DFT results

Ba15LaAcSn15O48 (R3m) was studied in B3LYP, where its computed band gap equals 2.74 eV.
MgHf4Nb6Sn4C8 (R-3m) was studied in r²SCAN, where its net magnetization equals 0.00 μB per atom.
Ba5P9 (Fdd2) was studied in r2SCAN+rVV10, where its average volume per atom equals 27.2 Å³ per atom. In the lab, it shows a volume of 27.18 Å³/atom (diffraction).
Ta2Mo2O11 (R-3m) was studied in r2SCAN+rVV10, where its net magnetization equals 0.00 μB per atom.
YFe4B (P6/mmm) was studied in r²SCAN, where its mean surface energy of the equilibrium morphology equals 2.21 J/m², its Wulff area fraction of the main facet family equals 39 %, its Wulff shape flatness equals 1, its Wulff shape elongation equals 1.1, its ECS sphericity equals 0.97 and its E_f of a 5 nm nanoparticle equals 0.061 eV per atom.
AcAlN2 (P21/c) was studied in r²SCAN, where its formation energy per atom equals -1.47 eV per atom.
GeB2O4 (R-3) was studied in a learned potential, on a structure that the potential relaxed and DFT didn't, where its volume of the MLFF-optimized structure without DFT optimization equals 10.38 Å³ per atom, its MLFF formation energy E_form of the MLFF-optimised structure without DFT re-optimisation equals -2.246 eV per atom and its energy relative to competing phases from a machine-learning potential, on a geometry optimized with the potential but not with DFT equals 103 meV atom⁻¹.
Within r²SCAN, Li4Ga7Nb5O10 (P-6m2) is found to have an average volume per atom of 12.0 Å³ per atom.
Neutral V(O) in Cs2SrP2O6 (R-3m) (O-rich chemical potentials) was studied in r²SCAN, where its E_form equals 5.13 eV.
The (11-1) surface of AuVO4 (C2/c) was studied in r²SCAN, where its γ_surf equals 0.43 J/m².
Within r²SCAN, pyrochlore Y2Hf2O7 (Fd-3m) is found to have a self-trapping energy for holes of 0.60 eV and a position of the hole polaron level relative to the valence band edge of 1.89 eV.
The (010) surface of CuZnGeO4 (P21/c) was studied in the study of adsorption in HSE06 (starting from r2SCAN's structures), where its OH adsorption energy (HSE06) equals 1.56 eV.
Within r²SCAN, NaHf5Zr4Al6C12Bi2 (P-3m1) (remark: with spin-orbit coupling) is found to have a ΔE vs. competing phases of 41 meV atom⁻¹.
Within r²SCAN, Hf3Mo9N16 (P2/m) (remark: the magnetic order is undecided) is found to have a net magnetization of 0.04 μB per atom.
Na2Co5O10 (P1) was studied in r2SCAN+U+rVV10, where its net magnetization equals 0.00 μB per atom.
Mn3Sc2O6 (C2/m) was studied in HSE, where its average volume per atom equals 11.8 Å³ per atom.
Pb2OsO6 (P42/mnm) was studied in r²SCAN, where its net magnetization equals 0.00 μB per atom.
Within r²SCAN, the (0001) surface of Y5Ge3C (P63/mcm) is found to have a work function of 2.48 eV.
Within r2SCAN, initial state alone, WTeO6 (P21/c) (element: O) is found to have a site-averaged O 1s BE (initial-state approximation) of 526.81 eV and a span of 1s core-level energies over all oxygen sites without final-state effects of 0.09 eV.
Mo2Al3B2 (Cmmm) was studied in r²SCAN, where its average volume per atom equals 12.1 Å³ per atom.
Ra5BiSc2O7 (P4/mmm) was studied in r²SCAN, where its average volume per atom equals 21.7 Å³ per atom.
Within HSE06 with spin-orbit coupling where it matters, averaged at 300 K, over all directions, Mg3In2AlP3Se2S (Pmn21) is found to have an average hole effective mass (HSE06) of 0.40 mₑ.
Within HSE, Cu2ReCl6 (P321) is found to have a computed band gap of 2.40 eV.
Within r2SCAN+rVV10, Sr2MgN2 (I4/mmm) is found to have a theoretical density of 3.79 g/cm^3, a ΔE vs. competing phases of 145 meV atom⁻¹ and an energy of cohesion of 3.74 eV per atom.
The (11-23) surface of Li9Co8Al19 (P-31m) (ISPIN = 1) was studied in r²SCAN, where its γ_surf equals 1.44 J/m².
Within a fit to the RPA's screening (on r2SCAN's bands), K2Li2Zn3S5 (I-4) is found to have a screening parameter of 1.22 Å⁻¹.
Within GGA-PBEsol, BaSrSiO4 (P212121) is found to have a net magnetization of 0.00 μB per atom.
Within r²SCAN, Ce3ThO8 (Pm-3m) is found to have a net magnetization of 0.00 μB per atom.
Within r2SCAN+D4, As2Se2S (C2/m) is found to have a static relative permittivity ε_r screening a point charge of 42.6.
AcSc15Te16 (P-3m1) was studied in r2SCAN+rVV10, where its theoretical density equals 5.81 g/cm^3, its ΔE vs. competing phases equals 39 meV atom⁻¹, its energy of cohesion equals 4.67 eV per atom and its DOS at the Fermi level equals 0.67 per eV per atom.
Ba2WO2N2 (P21/c) was studied in G0W0 from r2SCAN, where its computed electronic energy gap E_g in the G0W0 approximation equals 4.61 eV.
Within r2SCAN+rVV10, Sr2FeHfO6 (C2/m) is found to have an average volume per atom of 12.4 Å³ per atom.